Simulation summary

Calculations on a 2D sheet of PdPtSe2S2 with DFT-PBE yield a computed band gap of 1.14 eV.
Calculations on monoclinic MoWS2Se2 [No. 6] with SevenNet-l3i5+D3(BJ) (machine-learned potential) yield a shear modulus (Hill average) of 30.52 GPa, a Young's modulus (Hill average) of 78.64 GPa and a Poisson's ratio (Hill average) of 0.288.
With optB86b-vdW, we obtain for rhombohedral scandium aluminate (ScAlO3) [No. 161] (biaxial ε∥ = -1.6%, (0001) plane) a computed band gap of 4.93 eV.
With DFT-PBE, we obtain for alpha-HFeO2 (+1.5% strain along the [100] axis, no transverse cell relaxation) a net magnetic moment of 0.00 μB/atom.
Calculations on rhombohedral LuAP (LuAlO3) [No. 161] with MACE-MPA-0 (machine-learned potential) yield a volume of 10.2 Å³/atom.
When unstrained AlN (P63mc) is measured, the volume is 10.43 Å³/atom (diffraction). Calculations on wurtzite aluminum nitride [No. 186] (uniaxial strain ∥ [11-20]: -1.5%) with SevenNet-l3i5 (machine-learned potential) yield a volume of 10.5 Å³/atom.
With DFT-PBE, we obtain for Sc2ZrAs2Se2 [Pmmm] (+2% biaxial strain in the (001) plane) a density of states within about 0.2 eV of the Fermi level of 0.384 states/eV per atom.
Calculations on triclinic Na5H7Se4O18 [No. 2] ((010) in-plane biaxial strain of +2.4%, no out-of-plane cell relaxation) with PET-OMat-S+D3(BJ) (machine-learned potential) yield an energy relative to the unstrained cell of 3.156 meV/atom and a mean in-plane stress, positive in tension of 1.609 GPa.
Calculations on AlSi2NbO8 [I-4m2] with DFT-PBEsol yield a mean electron effective mass of 1.41 m_e.
With r²SCAN+rVV10, we obtain for monoclinic TiV2HfSi8 [No. 8] (at the lattice parameters of HfZr2TiSi8) a computed band gap of 0.00 eV.
With DFT-PBEsol, we obtain for tetragonal Al2AgCo [No. 123] (biaxial ε∥ = -3.6%, (001) plane) a density of states within about 0.2 eV of the Fermi level of 0.414 states/eV per atom, a mean Fermi velocity of 5.547 10⁵ m/s, a spin polarisation near the Fermi level of 25.25 %, a largest spin moment on one atom of 0.348 μB, an energy relative to the unstrained cell of 15.32 meV/atom and a mean in-plane stress, positive in tension of -5.349 GPa.
Calculations on a sheet of WMoS4 (+0.5% uniaxial strain in its plane, at right angles to a shortest lattice vector) with DFT-PBEsol yield an energy relative to the unstrained cell of 0.268 meV/atom and a uniaxial stress, positive in tension of 0.682 N/m.
With DFT-PBEsol, we obtain for trigonal NbTa4TiC6 [No. 156] (uniaxial strain ∥ [0001]: +1.6%) a density of states within about 0.4 eV of the Fermi level of 0.317 states/eV per atom, an energy relative to the unstrained cell of 4.011 meV/atom and a uniaxial stress, positive in tension of 7.300 GPa.
Calculations on tetragonal AlScBi2O6 [No. 123] with DFT-PBE yield a lattice constant a of 3.968 Å, a lattice constant c of 7.783 Å, a density of 7.941 g/cm³ and a mean distance to the nearest neighbour of 2.082 Å.
With DFT-r2SCAN, we obtain for hexagonal Pt3Ti3GeSi2 [No. 174] (at the lattice parameters of Ti3Co3GeSi2) a density of states within about 0.2 eV of the Fermi level of 0.477 states/eV per atom.
With DFT-PBEsol, we obtain for RuCuAl4 [P4/mmm] a density of states within about 0.2 eV of the Fermi level of 0.348 states/eV per atom.
With DFT-r2SCAN, we obtain for cubic CuPbK2Cl6 [No. 225] a lattice constant a of 10.32 Å, a density of 3.391 g/cm³, a mean distance to the nearest neighbour of 2.699 Å, a shortest distance from Cu to its first shell of neighbours of 2.421 Å and a longest distance from Cu to its first shell of neighbours of 2.421 Å.
With r²SCAN+D3(BJ)-ATM, we obtain for WAlN2 [P3m1] a volume of 9.5 Å³/atom.
In the lab, unstrained BaTiO3 (Pm-3m) shows a band gap of 3.41 eV (thermal gap from high-temperature equilibrium conductivity (above 600 C), conductivity minimum vs PO2). With PW91, we obtain for BaTiO3 [Pm-3m] (on the lattice of PbTiO3) a computed band gap of 1.93 eV.
With r²SCAN+rVV10, we obtain for hexagonal ReMoSe4 [No. 187] (remark: doubtful: it includes the strain energy of another functional's geometry) a formation energy of -0.42 eV/atom.
With SevenNet-l3i5 (machine-learned potential), we obtain for tetragonal NbHfSr2O6 [No. 87] a volume of 13.7 Å³/atom.
Calculations on tetragonal TiHfPb2O6 [No. 123] with DFT-PBE yield a volume of 13.5 Å³/atom.
With DFT-PBE, we obtain for rhombohedral LiNaClBr [No. 160] (uniaxial strain ∥ [0001]: -1.5%) a mean electron effective mass of 0.39 m_e.
Calculations on D019 SnV3 with DFT-PBE yield a density of states within about 0.2 eV of the Fermi level of 1.306 states/eV per atom.